## MgGeO3 (magnesium metagermanate) (space group I4/mcm), at 10 GPa
LDA results
remark: doubtful
directional harmonic mean hole mass ⟨1/m_h*⟩⁻¹: 2.114 mₑ

## L10 PdPt
EAM (force field) results
volume: 15 A^3/atom

## Ga2InP2As (space group P3m1)
GFN1-xTB (tight binding) results
wavenumber of the lowest-lying optical phonon at the Brillouin zone centre (negative if imaginary): 37.70 cm-1

## Hf2TaSiO8 (space group P-4m2), at 1.5 GPa
r2SCAN results
electronic density of states near the Fermi level (within about 0.4 eV): 0.211 states/eV per atom

## AlScN2 (space group P4/mmm)
LDA results
density ρ: 4.265 g/cm^3
mean nearest-neighbor separation: 2.131 Å
unit-cell edge length a: 3.014 Å
c: 4.283 Å
mean bond length between the Al site and its 6 nearest neighbours: 2.135 Å

## HfTiBa2O6 (space group Fm-3m)
PBE results
density ρ: 7.153 g/cm^3
mean nearest-neighbor separation: 2.194 Å
unit-cell edge length a: 8.215 Å
mean bond length between the Hf site and its 6 nearest neighbours: 2.104 Å

## Bi3SbS3Te3, sheet, -2% biaxial strain in its plane
HSE06@PBE results
remark: doubtful
electron affinity: 4.4 eV

## SiO2 (silica) (space group C2/c), -3% uniaxial strain along [010]
Tersoff (force field) results
volume: 16 A^3/atom
measured: unstrained SiO2 (C2/c): volume 17.22 Å³/atom (diffraction)

## SnCu2Co (space group P-6m2)
LDA results
remark: not the ground state
net magnetic moment μ: 0.2 μ_B/atom

## sinoite (disilicon dinitride oxide), -2.4% biaxial strain in the (001) plane
HSE06@PBE results
calculated band gap: 6.9 eV

## B2AlSb3 (space group I-4m2)
PET-OMat-S (machine-learned potential) results
volume: 22 A^3/atom

## Pb5CdO6, nanosheet, +1% uniaxial strain in its plane, at right angles to a shortest lattice vector, other dimensions held
PBEsol results
mean nearest-neighbor separation: 2.253 Å
thickness d from the bottommost to the topmost atom: 2.473 Å
minimum distance from Pb to its nearest neighbors: 2.277 Å
distance from Pb to its farthest first-shell neighbor: 2.375 Å